At the DFT-PBE level, the (10-10) surface of hcp Ru (P63/mmc) (7.0 Å film) shows a surface formation energy of 2.95 J/m2. At the DFT (LDA) level, a neutral tellurium-site vacancy in trigonal CrSeTe (P3m1, No. 156) (27-atom supercell, elemental reference states) (remark: doubtful: it includes the strain energy of another functional's geometry) shows a formation enthalpy of 1.49 eV. At the DFT-r2SCAN level, a two-dimensional structure of HgGeCl₆ shows an E_vac − E_VBM of 7.81 eV. According to PBE+D3(BJ), rhombohedral Mg₂CdZnO₄ (R3m, No. 160) has a direction-averaged hole mass mh (harmonic mean) of 1.180 m_0. In the lab, BaMnO3 (P63/mmc) shows an ordered moment of 1.31 μB (for Mn, 1.7 K, neutron powder diffraction). According to DFT-HSE06, 2H-BaMnO3 (P63/mmc) has a maximum local spin moment of 2.937 μB. At the DFT-r2SCAN level, the (112̄0) surface plane of hexagonal KCaCO₃F (P6̄m2, No. 187) (5.2 Å thick) shows an EA of 1.30 eV. At the DFT-HSE06 level, the (112̄0) surface plane of rhombohedral KScO₂ (R3̄m, No. 166) (8.0 Å thick) shows a theoretical lowest direct band-gap energy E_dir of 3.520 eV. At the r²SCAN+rVV10 level, a phosphorus atom occupying a sulfur lattice site in orthorhombic GeS (1 out of 16) shows a substitution energy of 1.64 eV. According to DFT-PBE, tetragonal BInP₂ (P4̄m2, No. 115) has a unit-cell edge length a of 3.593 Å and a unit-cell edge length c of 5.591 Å. According to DFT-PBEsol, tetragonal LiAgCl₂ (P4/mmm, No. 123) has a static k value of 38.2. At the DFT-PBEsol level, cubic ordered Mg₀.₂₅Zn₀.₇₅O (Pm3̄m, No. 221) shows a mixing energy relative to ZnO and MgO in the Fm3̄m structure of -5.747 meV/atom. At the DFT-PBEsol level, rhombohedral GaInO₃ (R32, No. 155) shows an E_form of -1.77 eV atom⁻¹. Experimentally, HgTe (F-43m) has an ionisation energy of 5.5 eV (photoelectric threshold). According to PBEsol+D3, the (101̄0) surface plane of wurtzite HgTe (P6₃mc, No. 186) (4.0 Å thick) has an E_vac − E_VBM of 4.99 eV. At the DFT-r2SCAN level, a (112̄0) surface slab of InGaNAs (ca. 7 Å thick, in the ordered crystal's own setting, outermost As sites occupied by P) shows an E_vac − E_VBM of 4.83 eV. At the PET-OMat-S (machine-learned potential) level, monoclinic Al₂Ga₂P₃As (Cm, No. 8) shows a mixing energy relative to Ga₄P₃As and Al₄P₃As in the Cm structure of 4.664 meV/atom. At the DFT-r2SCAN level, the (112̄0) surface plane of rhombohedral NiAl₆ (R3̄m, No. 166) (4.2 Å thick) (remark: doubtful: it includes the strain energy of another functional's geometry) shows a surface formation energy of 1.30 J/m2. According to DFT (LDA), a neutral aluminum-site vacancy in tetragonal AlNbCo₆ (P4/mmm, No. 123) (32-atom supercell) has a mean outward relaxation of the nearest neighbours around the defect of -0.072 Å and a maximum change in position of a host atom of 0.081 Å. At the DFT-PBE level, the (110) surface plane of orthorhombic HfTiGe₂Si₂ (F222, No. 22) (4.3 Å thick) (remark: doubtful: it includes the strain energy of another functional's geometry) shows a surface formation energy of 1.24 J/m2. At the HSE06@PBE level, a two-dimensional structure of monoclinic ordered InTe₀.₅Se₀.₅ (Cm, No. 8) (1-layer) (remark: doubtful) shows an E_vac − E_VBM of 6.00 eV. According to optB88-vdW, a two-dimensional structure of monoclinic ZrTiS₂Se₂ (Pm, No. 6) (1-layer) (remark: doubtful: the gap is so narrow that the bands may be crossed or inverted) has a theoretical lowest direct band-gap energy E_dir of 0.194 eV. According to DFT-PBE, the (100) surface plane of orthorhombic BAlN₂ (Pmn2₁, No. 31) (9.9 Å thick) has a theoretical lowest direct band-gap energy E_dir of 2.860 eV. According to AM05, monoclinic PbGe₃Te₄ (Cm, No. 8) has a theoretical largest gap near EF of 0.573 eV and a theoretical E_LUMO − E_HOMO of 0.573 eV. At the rev-vdW-DF2 level, the (110) surface plane of tetragonal Hf₂CN (P4/mmm, No. 123) (6.8 Å thick) shows a WF of 3.15 eV. According to TPSS, a two-dimensional structure of ScTeI (remark: doubtful) has an EA of 4.46 eV. At the DFT-PBEsol level, the (100) surface of CdZn4Te5 (I-4m2) (4.4 Å film) shows an EA of 3.30 eV. According to PW91, the (11-20) surface of BiP (R3m) (10.2 Å film) (remark: doubtful) has a theoretical lowest direct band-gap energy E_dir of 0.382 eV. According to DFT-PBE, LiAgTa2O6 (R32) has a speed of sound (shear waves, polycrystal) of 3.097 km s⁻¹ and an elastic Debye temperature θD of 452.6 K. At the PBE+D4 level, a (112̄0) surface slab of LiInS₂ (ca. 8 Å thick, in the ordered crystal's own setting, outermost S sites occupied by O) shows an E_vac − E_VBM of 5.79 eV. When the (110) surface of InP (F-43m) is measured, the ionisation energy is 5.85 eV ((110) face, photoemission). At the DFT-PBE level, the (110) surface of zinc-blende InP (F-43m) (10.5 Å film) shows an E_vac − E_VBM of 5.18 eV. At the DFT-PBE level, the (11-20) surface of CdScInO4 (R3m) (5.2 Å film) shows an E_vac − E_VBM of 5.37 eV. At the DFT-PBE level, the (110) surface plane of tetragonal YScN₂ (P4/mmm, No. 123) (4.7 Å thick) shows an EA of 2.43 eV. At the DFT-PBEsol level, a neutral tantalum-site vacancy in trigonal TaSi₃C₄ (P3m1, No. 156) (32-atom supercell) (remark: doubtful) shows a DOS within ~0.4 eV of EF of 0.168 states/eV per atom.